When the (010) facet of AuKSe [Cmcm, no. 63] (4.1 Å thick film) is calculated with optPBE-vdW, the ionisation energy is 3.88 eV.
We ran HISS on the (010) facet of ordered In0.6Al0.4P0.8As0.2 [Imm2, no. 44] (4.1 Å thick film) and found that its ionisation energy is 5.90 eV.
We ran optPBE-vdW on the (10-10) facet of Zn6TaTi2 [P6/mmm, no. 191] (6.3 Å thick film) and found that its electronic density of states near the Fermi level (within about 0.2 eV) is 1.178 states/eV per atom.
When Ti2Sr3O6 [I4/mmm, no. 139] is calculated with GGA-PBEsol, the volume is 13.7 Å³/atom.
When Pb substituting for Zn in chalcopyrite ZnSiP2 [I-42d] (1 in 8) is calculated with GGA-PBEsol, the computed energy separation between the highest filled and lowest empty states is 0.000 eV.
When Sc substituting for Al in AlN [P42/mnm] (1 in 32) is calculated with GW (G0W0 from PBEsol), the computed max. energy gap near E_F is 5.206 eV and the computed energy separation between the highest filled and lowest empty states is 5.206 eV. Experimentally, undoped AlN (2H, P63mc) has a band gap of 6.2 eV (direct).
When the neutral Sb self-interstitial in Ga4In3Sb7 [P1, no. 1] (cell size N_atoms = 28) is calculated with optPBE-vdW, the computed energy separation between the highest filled and lowest empty states is 0.000 eV.
When a neutral P vacancy defect (site 1 of 2) in Al4NP3 [Amm2, no. 38] (32-atom supercell, referenced to the pure elements) is calculated with r²SCAN, the ΔE_f is 3.21 eV.
We ran HSE06 on the (10-10) surface of Pd2Au3CuSn6 [P-3m1] (3.6 Å film) and found that its electronic density of states near the Fermi level (within about 0.2 eV) is 0.502 states/eV per atom.
We ran rVV10 on a 2D form of IrPS3Se [C2/m, no. 12] (thickness 1 layer) and found that its ionisation energy is 5.80 eV.
We ran HISS on O at the F position in FeKF3 [Pm-3m, no. 221] (doped with 4.17% oxygen) and found that its electronic density of states near the Fermi level (within about 0.4 eV) is 0.101 states/eV per atom, its spin polarization ratio near the Fermi energy is -99.92 %, its net magnetic moment of the simulation cell (spin only) is 33 Bohr magnetons and its largest atomic spin magnetic moment is 3.813 Bohr magnetons.
When the (100) facet of NiS2 [Pnnm, no. 58] (13.6 Å thick film) is calculated with r2SCAN+rVV10, the computed band gap is 0.00 eV. Measurements on bulk NiS2 (cubic pyrite, Pa-3) find a band gap of 0.3 eV (300 K, optical studies).
When NiPt3RhW [Cmcm, no. 63] is calculated with PET-OMat-S (machine-learned potential) (remark: without LO-TO splitting), the highest-frequency Γ mode without LO–TO splitting is 210 1/cm.
When CsTlO2 [R-3m] is calculated with revTPSS (remark: doubtful: it includes the strain energy of another functional's geometry), the ΔE_f is -0.94 eV atom⁻¹.
When a neutral Y vacancy (site 1 of 2) in Y3TaPt12 [P4/mmm] (32-atom cell) is calculated with r²SCAN, the average nearest-neighbor outward relaxation at the defect site is -0.094 Å and the maximum change in position of a host atom is 0.161 Å.
We ran optPBE-vdW on a neutral Ge-on-Pt antisite (site 2 of 5) in Mg3Pt12Ge [P4/mmm] (32-atom cell, from the pure elements) (remark: doubtful: it includes the strain energy of another functional's geometry) and found that its ΔE_f is 0.81 eV.
When a neutral As vacancy defect (site 1 of 2) in ordered AlAs0.5Sb0.5 [P3m1, no. 156] (cell size N_atoms = 32) is calculated with GGA-PBEsol (remark: doubtful), the net magnetic moment of the simulation cell (spin only) is 0.327 Bohr magnetons and the largest atomic spin magnetic moment is 0.024 Bohr magnetons.
We ran r²SCAN on a thin (001)-oriented layer of Al8Rh2Fe (slab thickness of about 11 Å, indexed in the ordered cell, Al atoms nearest the surface replaced with Ga) (remark: doubtful) and found that its work function φ is 4.55 eV.
When ordered CoGe1.5Sn0.5 [Aem2, no. 39] is calculated with GGA-PBEsol, the volume is 15.2 Å³/atom.
When Ga3In5NAs7 [R3, no. 146] is calculated with PET-OMat-S (machine-learned potential), the ΔE_f is -0.04 eV atom⁻¹.
When NdCuGa3 [I4mm] is calculated with HSE06, the net magnetization is 0.62 μB per atom.
When CuPt3Sc3Ge2 [P-62m, no. 189] is calculated with PET-MAD-S 1.6 (machine-learned potential), the lowest zone-centre optic mode frequency (negative when imaginary) is 37.99 1/cm.
When CdAgRbSe2 [I-4m2, no. 119] is calculated with HSE06, the arithmetic mean of the Voigt and Reuss shear moduli is 10.43 GPa, the VRH Young's modulus is 27.35 GPa, the C11 is 57.98 GPa, the C12 is 9.63 GPa, the C13 is 12.22 GPa and the C33 is 36.36 GPa.
We ran GGA-PBEsol on a neutral In vacancy defect in Sn2In3RhSr3 [P31m, no. 157] (27-atom supercell, referenced to the pure elements) and found that its ΔE_f is 1.56 eV.